| Compound | Symmetry | Case | Functional | Result | observed |
|---|---|---|---|---|---|
| AgHfS₂ | R3m, no. 160 | - | SevenNet-l3i5 (machine-learned potential) | energy of formation -0.92 eV per atom | - |
| ordered Mg₀.₂₅Cd₀.₅Zn₀.₂₅Se | Amm2, no. 38 | uniaxial strain ε = -2.4% along [100] | DFT (PBEsol) | longest distance from Cd to its first shell of neighbours 2.644 Å; mean transverse strain 0.816 % | - |
| Ge-III | - | - | Tersoff (force field) | volume 21.8 Å³ per atom | volume 20.45 Å³/atom (diffraction) |
| NbVN2 | P-6 | -3% biaxial strain in the (0001) plane | PET-OMat-S (machine-learned potential) | volume 9.4 Å³ per atom | - |
| LuScSi₂O₇ | C2, no. 5 | - | AM05 | mean electron mass 2.15 electron masses | - |
| KMgSb | P4/nmm | -3% biaxial strain in the (110) plane | r2SCAN+D4 | volume 30.2 Å³ per atom | unstrained KMgSb (P4/nmm): volume 31.65 Å³/atom (diffraction) |
| SnPt3 | Pm-3m | on the lattice of VPt3 | DFT (PBEsol) | lowest optical phonon at the zone centre (negative if imaginary) 125.3 cm⁻¹ | - |
| Li8SnO6 | R-3 | - | SevenNet-l3i5 (machine-learned potential) | volume 9.1 Å³ per atom | volume 8.77 Å³/atom (diffraction) |
| ordered Ge₀.₂₅Si₀.₇₅ | P3m1, no. 156 | (0001)-plane biaxial strain: +3%, cell clamped out of plane | HSE06@PBE | computed smallest direct gap 0.714 eV | - |
| HfPtS₂Te₂ | - | two-dimensional (2D) nanosheet, uniaxial strain of +1% in the sheet plane, transverse to the shortest primitive vector | PET-MAD-S 1.6 (machine-learned potential) | energy relative to the unstrained cell 0.427 meV/atom; uniaxial stress, positive in tension 0.383 N/m | - |
| InBAl₂As₄ | Pm, no. 6 | uniaxial strain ε = -2.4% along [100] | SevenNet-0 (machine-learned potential) | volume 21.9 Å³ per atom | - |
| Mn₃Pt₁₂Al | P6̄m2, no. 187 | - | DFT (PBE) | volume 15.1 Å³ per atom | - |